{"compound": "Nb-Ga compound NbGa", "space_group": "Cmcm", "system": "ε_biax = -1% in the (010) plane", "method": "rSCAN", "remark": "doubtful: the average over energy may be far from the value at the Fermi level itself, and can even change the other way", "density of states within about 0.2 eV of the Fermi level [states/eV per atom]": 0.243}
{"compound": "Nb-Co-Ir compound Nb4Co3Ir5", "space_group": "P2/m", "method": "LDA", "density of states within about 0.4 eV of the Fermi level [states/eV per atom]": 1.348, "largest spin moment on one atom [μB]": 0.001}
{"compound": "AlGa3P2Sb2", "space_group": "C2", "system": "-3% biaxial strain in the (100) plane", "method": "HSE06", "calculated smallest direct gap [eV]": 2.013}
{"compound": "27R-SiC", "space_group": "R3m", "system": "uniaxially strained by -1.5% along [1-100]", "experiment": "unstrained SiC (cubic, F-43m): smallest direct gap = 6.0 eV (300 K)", "method": "r2SCAN0", "calculated smallest direct gap [eV]": 5.247}
{"compound": "Sn2Pb2S2TeSe", "space_group": "Pm", "method": "v2-sregTM", "hole mass (harmonic mean over directions) [m_e]": 0.438}
{"compound": "Ru-Pt compound RuPt2", "space_group": "P-3m1", "method": "r²SCAN", "density of states within about 0.2 eV of the Fermi level [states/eV per atom]": 1.233, "mean Fermi velocity [10⁵ m/s]": 4.302, "Drude plasma energy (mean over directions) [eV]": 7.406, "Drude plasma energy (in the basal plane) [eV]": 7.851, "Drude plasma energy (along c) [eV]": 6.425, "resistivity times mean free path, ρλ (mean over directions) [10⁻¹⁶ Ω m²]": 5.103}
{"compound": "NaN3", "space_group": "R-3m", "system": "started as R-3m", "method": "WC", "volume [Å³/atom]": 15}
{"compound": "monoclinic SnCu2S3", "method": "PBEsol", "shortest distance from Sn to its first shell of neighbours [Å]": 2.417, "longest distance from Sn to its first shell of neighbours [Å]": 2.519}
{"compound": "CoSc3N", "space_group": "Pm-3m", "method": "PBEsol", "density of states within about 0.2 eV of the Fermi level [states/eV per atom]": 1.301, "spin polarisation near the Fermi level [%]": -0.51, "shear modulus (Hill average) [GPa]": 42.92, "Young's modulus (Hill average) [GPa]": 114.6, "elastic constant C11 [GPa]": 151.2, "elastic constant C12 [GPa]": 98.36}
{"compound": "Sn", "space_group": "C2/m", "experiment": "Sn (I41/amd): volume = 27.06 Å³/atom (298 K, diffraction)", "method": "HSE06", "volume [Å³/atom]": 37}
{"compound": "rhombohedral Sb", "space_group": "R-3m", "experiment": "a = 4.299, c = 11.251 Å (A7, 293 K), density = 6.7 g/cm³ (cast)", "method": "r²SCAN", "lattice constant a [Å]": 4.340, "lattice constant c [Å]": 11.62, "density [g/cm³]": 6.399, "mean distance to the nearest neighbour [Å]": 2.922, "shortest distance from Sb to its first shell of neighbours [Å]": 2.922, "longest distance from Sb to its first shell of neighbours [Å]": 3.450}
{"compound": "hafnium ruthenium copper silicide HfRuCuSi2", "space_group": "I-4m2", "system": "ε_biax = +1.5% in the (001) plane", "method": "r²SCAN", "lowest optical phonon at the zone centre (negative if imaginary) [cm⁻¹]": 109.0}
{"compound": "Fe-Pd-Zn-Ag compound Fe4Pd6ZnAg", "space_group": "I4/mmm", "method": "r²SCAN", "density of states within about 0.4 eV of the Fermi level [states/eV per atom]": 0.594, "spin polarisation near the Fermi level [%]": -61.25, "highest zone-centre vibration of the computed cell [cm⁻¹]": 249.5, "largest spin moment on one atom [μB]": 3.340, "energy of mixing from Fe2Pd3Zn and Fe2Pd3Ag in the P4/mmm structure [meV/atom]": 7.885}
{"compound": "Mg-Cu-Ga compound Mg4CuGa", "space_group": "I422", "method": "r²SCAN", "remark": "without LO-TO splitting", "highest zone-center phonon frequency [cm-1]": 272}
{"compound": "Rh-Cu-Ti compound Rh3CuTi4", "space_group": "P4/mmm", "method": "r²SCAN", "remark": "without LO-TO splitting", "highest zone-center phonon frequency [cm-1]": 284}
{"compound": "NiSi2", "space_group": "Fm-3m", "system": "+1.5% biaxial strain in the (110) plane", "method": "PBEsol", "remark": "without LO-TO splitting", "highest zone-center phonon frequency [cm-1]": 334}